Compound  Symmetry  System  Method  Remark  Result  experiment
PbCdH4  P4/mmm  -  PET-MAD-S 1.6 (machine-learned potential)  without LO-TO splitting  highest zone-center phonon 1043 cm-1  -
GeSi$_{3}$C$_{4}$  #156  -1.5% biaxial strain in the (0001) plane, other dimensions held  LDA  -  energy relative to the unstrained cell 9.449 meV/atom; mean in-plane stress, positive in tension -9.741 GPa  -
TaVN$_{2}$  #174  at 6 GPa  LDA  -  volume 9.8 Å³/atom  -
Ga$_{2}$AlP$_{3}$  #156  -  PBEsol+D3(BJ)  -  hole mass (harmonic mean over directions) 0.246 m_e  -
Al$_{4}$As$_{3}$Sb  #160  at 2 GPa  r2SCANh  -  calculated band gap 1.39 eV  -
HfTi$_{4}$N$_{5}$  #87  -4.5% biaxial strain in the (100) plane  r2SCAN  -  density of states within about 0.2 eV of the Fermi level 0.388 states/eV per atom; energy relative to the unstrained cell 91.27 meV/atom; mean in-plane stress, positive in tension -35.27 GPa  -
Ta2O5  Pmmn  -  PBE  -  calculated smallest direct gap 2.935 eV  Ta2O5 (Amm2): band gap 4.0 eV (powder, diffuse reflectance)
Ni$_{2}$OSI$_{2}$  #25  on the lattice of Ni2OSBr2  rev-vdW-DF2  -  mean distance to the nearest neighbour 2.243 Å; mean distance from the I site to its 2 nearest neighbours 2.516 Å  -
PtNi$_{3}$  #12  +1% uniaxial strain along [001], other dimensions held  PBE  -  density of states within about 0.2 eV of the Fermi level 1.583 states/eV per atom; spin polarisation near the Fermi level -73.43 %; largest spin moment on one atom 0.745 μB; energy relative to the unstrained cell 1.296 meV/atom; uniaxial stress, positive in tension 3.290 GPa  -
zinc-blende CdTe  F-43m  -  PBEsol+D3  without LO-TO splitting  highest zone-center phonon 150 cm-1  highest zone-centre phonon 141 cm⁻¹ (Raman scattering)
Ga$_{3}$AlPAs$_{3}$  #8  +1.6% biaxial strain in the (010) plane  PBEsol  -  electron effective mass 0.06 m_e  -
Sn$_{2}$S$_{2}$SeTe  #156  P3m1 order with 30% unlike pairs  PET-OMAD-S (machine-learned potential)  doubtful: it includes the strain energy of another functional's geometry  energy relative to the P3m1 order with 40% unlike pairs 0.136 meV/atom  -